Computed values

Formula & Space group & Case & Functional & Remark & Result & experiment \\
\hline
tetragonal AgAlAu$_{5}$ & P4/mmm, #123 & - & r2SCAN+rVV10 & doubtful: it includes the strain energy of another functional's geometry & formation energy -0.2 eV atom⁻¹ & - \\
tetragonal InTi$_{2}$W & P4/mmm, #123 & - & HSE03+SOC & - & elastic stiffness coefficient c$_{13}$ 103.8 GPa; elastic stiffness coefficient c$_{33}$ 192.7 GPa; elastic stiffness coefficient c$_{44}$ 76.10 GPa; Poisson's ratio from the Hill-averaged bulk and shear moduli 0.289; polycrystalline longitudinal sound velocity 5.081 km/s; S-wave velocity of the polycrystalline material 2.769 km/s & - \\
CaMg2Sb2 & P-3m1 & +3% biaxial strain in the (0001) plane & DFT (PBEsol) & - & frequency of the lowest Γ-point optical mode (negative values denote imaginary frequencies) 73.36 cm^-1; orientation-averaged phonon thermal conductivity at 300 K 3.913 W/m-K; basal-plane (⊥ c) lattice thermal conductivity at T = 300 K 4.003 W/m-K; κ$_{ph}$ ∥ c at 300 K 3.733 W/m-K; directionally averaged lattice thermal conductivity at 300 K without isotope scattering 3.954 W/m-K & unstrained CaMg2Sb2 (P-3m1): thermal conductivity 4.55 W/(m K) (polycrystal, 295 K, laser flash) \\
CaPb2SnTe4 & P2/m & - & WC & - & average volume per atom 32 Å³ per atom & - \\
WPd4 & I4/mmm & - & MACE-MPA-0 (machine-learned potential) & - & average volume per atom 15 Å³ per atom & - \\
cubic MgRu$_{2}$Ta & Fm$\bar{3}$m, #225 & - & CHGNet 0.3.0 (machine-learned potential) & - & average volume per atom 15 Å³ per atom & - \\
trigonal Ba$_{2}$BrH$_{3}$ & P$\bar{3}$m1, #164 & - & DFT (PBEsol) & - & low-frequency dielectric constant 11 & - \\
tetragonal Ag$_{2}$BaBr$_{8}$ & I422, #97 & - & SOGGA & - & frequency of the lowest Γ-point optical mode (negative values denote imaginary frequencies) 34.10 cm^-1 & - \\
trigonal Mn$_{2}$NiPt$_{9}$ & P$\bar{3}$m1, #164 & +2.4% biaxial strain in the (0001) plane & PET-OMat-S (machine-learned potential) & without LO-TO splitting & highest-frequency Γ mode without LO–TO splitting 207 cm^-1 & - \\
vacancy-ordered double perovskite Cs2HfBr6 & Fm-3m & - & DFT (PBEsol) & - & average volume per atom 35 Å³ per atom & - \\
AlPdAu6 & I4/mmm & - & r2SCAN meta-GGA & - & calculated energy band gap 0.0 eV & - \\
Rb4OBr2 & I4/mmm & - & HSE06 hybrid DFT & - & calculated energy band gap 1.7 eV & - \\
AlB2-type B$_{2}$Zr & - & - & r2SCAN meta-GGA & - & bulk resistivity at room temperature 5 μΩ·cm & resistivity 9.2 μΩ cm (AlB2 type, 293 K) \\
tetragonal AuInPd$_{2}$ & P4/mmm, #123 & - & r2SCAN meta-GGA & - & calculated density 12.99 g/cm^3; mean nearest-neighbor separation 2.795 Å; unit-cell edge length a 3.367 Å; lattice constant c 5.912 Å; ⟨d$_{NN}$⟩ (Pd site, 13-fold coordination) 2.957 Å & - \\
cubic Al$_{4}$TaY & F$\bar{4}$3m, #216 & - & BEEF-vdW & - & N(E) within ~0.2 eV of E$_{F}$ 0.313 states/eV per atom & - \\
monoclinic Br$_{2}$O$_{2}$SSr$_{4}$ & C2/m, #12 & - & r2SCAN meta-GGA & doubtful: two programs disagree under PBEsol & average volume per atom 27 Å³ per atom & - \\
rhombohedral CdIn$_{2}$O$_{6}$Si & R3, #146 & - & rMS-RPBEl & - & average volume per atom 12 Å³ per atom & - \\
monoclinic As$_{2}$B$_{3}$GaPSb & Cm, #8 & - & r2SCAN meta-GGA & - & calculated energy band gap 0.2 eV & - \\
SnCN2 & P63/mmc & - & DFT (PBEsol) & - & N(E) within ~0.2 eV of E$_{F}$ 0.059 states/eV per atom; G$_{H}$ 18.38 GPa; VRH Young's modulus 50.20 GPa; elastic stiffness coefficient c$_{11}$ 76.00 GPa; elastic stiffness coefficient c$_{12}$ 43.89 GPa; elastic stiffness coefficient c$_{13}$ 54.35 GPa & - \\
Cr3Si-type Nb$_{3}$Rh & - & +2% biaxial strain in the (111) plane & r2SCAN meta-GGA & without LO-TO splitting & highest-frequency Γ mode without LO–TO splitting 295 cm^-1 & - \\
rhombohedral GaS & R3m, #160 & +3% biaxial strain in the (0001) plane & r2SCAN0 & - & calculated energy band gap 2.9 eV & GaS (3-layer polytype, R3m): band gap 2.53 eV (nanostructure, optical) \\
ZrTiCo2Cu2In2 & P-4m2 & -1.6% biaxial strain in the (110) plane & PET-MAD-S 1.6 (machine-learned potential) & - & average volume per atom 15 Å³ per atom & - \\
cubic CoNb$_{3}$ & Fm$\bar{3}$m, #225 & - & optB88-vdW & - & N(E) within ~0.2 eV of E$_{F}$ 0.888 states/eV per atom; average v$_{F}$ 3.000 10⁵ m/s; G$_{H}$ 74.98 GPa; VRH Young's modulus 198.4 GPa; elastic stiffness coefficient c$_{11}$ 313.4 GPa; elastic stiffness coefficient c$_{12}$ 124.3 GPa & - \\
tetragonal As$_{3}$Cd$_{4}$Cs & P4/mmm, #123 & - & DFT (PBEsol) & - & G$_{H}$ 16.78 GPa; VRH Young's modulus 42.48 GPa; elastic stiffness coefficient c$_{11}$ 75.80 GPa; elastic stiffness coefficient c$_{12}$ 15.63 GPa; elastic stiffness coefficient c$_{13}$ 16.39 GPa & - \\